First-principles data

ScNiGa2 [#63] | DFT-r2SCAN | ΔEf -0.7 eV/atom
Na3HfF7 [#8] | DFT-r2SCAN | ΔEf -3.5 eV/atom
Rb5Hg2F12 [#12] | DFT-r2SCAN | ΔEf -2.1 eV/atom
Sc6HfZr5 [#12] | DFT-r2SCAN | ΔEf 0.1 eV/atom
Nb5VMn4 [#123] | DFT-r2SCAN | ΔEf 0.0 eV/atom
Cu3Fe(PO4)4 [#6] | r2SCAN+U | ΔEf -1.8 eV/atom
TaMnCo4 [#216] | DFT-r2SCAN | ΔEf -0.2 eV/atom
Co3Ge [#221] | DFT-r2SCAN | ΔEf 0.1 eV/atom
SbBO3 [#15] | r2SCAN+rVV10 | ΔEf -1.9 eV/atom
YSn2 [#65] | DFT-r2SCAN | ΔEf -0.6 eV/atom; vs measured: YSn2 (Cmcm): formation enthalpy = -194.5 kJ/mol (direct isoperibol calorimetry)
Mg3Pd2Zn2Ga4 [#164] | DFT-r2SCAN | ΔEf -0.3 eV/atom
TlCd2InCl6 [#15] | r2SCAN+rVV10 | ΔEf -1.2 eV/atom
C14H28Co3N6O20P4 [P-1] | r2SCAN+rVV10 | ΔEf -0.8 eV/atom
Cr6CN2 [P-31m] | DFT-r2SCAN | ΔEf -0.3 eV/atom
Ba3RuO6 [P21/c] | DFT-r2SCAN | ΔEf -2.3 eV/atom
C2H7N3S [#14] | r2SCAN+rVV10 | ΔEf -0.1 eV/atom